With PBEsol, we obtain for Ga2AlPAs2 (Pm) (-2% equibiaxial strain in (001)) an orientationally averaged effective hole mass (harmonic average) of 0.173 mₑ, an energy relative to the unstrained structure of 9.551 meV per atom and a mean in-plane stress σ∥ (positive = tensile) of -3.579 GPa.
Calculations on FeCoMn2B4 (Pm) with SevenNet-l3i5 (machine-learned potential) yield an E_form of -0.45 eV/atom.
With PBEsol, we obtain for ilmenite-type CdTiO3 (-2% equibiaxial strain in (0001)) a lattice strain perpendicular to the (0001) planes of 2.100 %.
Calculations on ferroelectric NaNO2 (uniaxial [010] strain of +2%, laterally clamped) with PBE (remark: without LO-TO splitting) yield a top zone-centre optical mode of 1313 cm-1. Experiment gives unstrained NaNO2 (ferroelectric, Imm2) a highest zone-centre phonon of 1320 cm⁻¹ (298 K, nu1 internal mode, A1; only TO frequencies listed).
With GFN1-xTB (tight binding), we obtain for W3MoS4Se4 (Cm) (+0.8% biaxial strain in the (100) plane) a volume of 18.3 A^3/atom.
Calculations on Mg3GeO4 (Cm) with r²SCAN+rVV10 yield an electron effective mass of 0.47 mₑ.
Calculations on Ba4MgZr5O15 (Cmmm) with r2SCAN yield a computed smallest direct gap of 3.785 eV.
With optB88-vdW, we obtain for TiS2 (P-3m1) a B0 of 45 GPa. In experiments on TiS2 (P-3m1), the bulk modulus is 45.9 GPa (by x-ray diffraction under pressure).
With PW91, we obtain for Ga4As3Bi (Pmm2) (2 GPa) a computed energy gap of 0.00 eV.
With PBEsol, we obtain for CuZn4O5 (I-4m2) a magnetization M of 0.10 μ_B/atom.
With r²SCAN+D4, we obtain for H2CdO2 (P-3m1) (-2.4% equibiaxial strain in (0001)) (remark: without LO-TO splitting) a top zone-centre optical mode of 3783 cm-1. Measurements on unstrained H2CdO2 (P-3m1) find a highest zone-centre phonon of 3607 cm⁻¹ (powder, infrared absorption).
With PBE, we obtain for Co2Ge (Pnma) (-2.25% axial strain in the [100] direction) a volume of 11.5 A^3/atom.
Calculations on Fe3Cu4In (Pmmm) (keeping the Fe3Rh4In lattice) with PBEsol yield a magnetization M of 1.07 μ_B/atom.
With SevenNet-l3i5 (machine-learned potential), we obtain for HfZrN2 (P4/mmm) (-1.5% axial strain in the [110] direction) a volume of 11.9 A^3/atom.
Calculations on TiPt4Te6Se4 (P3m1) (+1.2% equibiaxial strain in (0001)) with LDA yield a computed energy gap of 0.00 eV.
With PBEsol, we obtain for B20 NiSi (P213) (+2% uniaxial strain along [001]) a volume of 11.2 A^3/atom. As measured, unstrained NiSi (Pnma) has a volume of 12.15 Å³/atom (diffraction).
With PBE, we obtain for cubic perovskite CsCdCl3 (+1.5% equibiaxial strain in (001)) a computed smallest direct gap of 2.034 eV. Experimentally, unstrained CsCdCl3 (P63/mmc) has an optical gap of 4.75 eV (optical absorption).
Calculations on AgCuAl (I4mm) (at 16 GPa) with PBEsol yield a computed energy gap of 0.00 eV.
Calculations on zinc-blende CuBr (-1% axial strain in the [111] direction) with PBE+D3(BJ) yield an energy relative to the unstrained structure of 0.249 meV per atom and a uniaxial stress σ (positive in tension) of -0.358 GPa.
With PBEsol, we obtain for sinoite (Si2N2O) (4 GPa) a computed smallest direct gap of 5.241 eV.
With PBEsol, we obtain for Li3Zr2Ir3B (R3m) (uniaxial [0001] strain of -2.25%, laterally clamped) a mean nearest-neighbour distance of 2.205 Å, a smallest first-neighbour distance of zirconium of 2.533 Å and a distance from zirconium to the furthest atom in its first coordination sphere of 2.886 Å.
With PBE, we obtain for Mo6IrPt (Pm-3) a cell length a of 5.001 Å, a density of 12.78 g/cm³, a mean nearest-neighbour distance of 2.565 Å, a smallest first-neighbour distance of iridium of 2.793 Å and a distance from iridium to the furthest atom in its first coordination sphere of 2.793 Å.
With PBE, we obtain for RhPt2Pd2Au3 (P2/m) (-1% equibiaxial strain in (001)) (remark: doubtful: the k-mesh, or the interpolation on it, may be too coarse) a magnetization M of 0.11 μ_B/atom.
With PET-MAD-S 1.6 (machine-learned potential), we obtain for SnSi9 (R3m) a wavenumber of the lowest-lying optical phonon at the Brillouin zone centre (negative if imaginary) of 56.14 cm-1.
With PBEsol, we obtain for CaRu2ZrO6 (R32) (5 GPa) a volume change of -2.429 %.
With PBE, we obtain for HgZnSSe (P3m1) (-3% equibiaxial strain in (0001)) a volume of 24.2 A^3/atom.
With PBE, we obtain for Cs3MgCl5 (I4/mcm) (remark: doubtful) an orientationally averaged effective hole mass (harmonic average) of 3.136 mₑ.
With rSCAN, we obtain for KYHf2O6 (Amm2) (15 GPa) an orientationally averaged effective hole mass (harmonic average) of 1.427 mₑ.
With PBE, we obtain for ZnSe2O5 (Pbcn) (remark: doubtful: it includes the strain energy of another functional's geometry) an E_form of -0.93 eV/atom. When it is measured, the formation enthalpy is -888.3 kJ/mol (single crystal, 298.15 K, solution calorimetry).
With PBEsol, we obtain for Ga2Al2SiO8 (Cm) (-0.75% biaxial strain in the (001) plane) a volume of 10.0 A^3/atom.
Calculations on Lu2ScAlO6 (P4/mmm) with PBE yield a volume of 11.4 A^3/atom.
With PBE, we obtain for NbSnBi (Cc) a volume of 23.8 A^3/atom.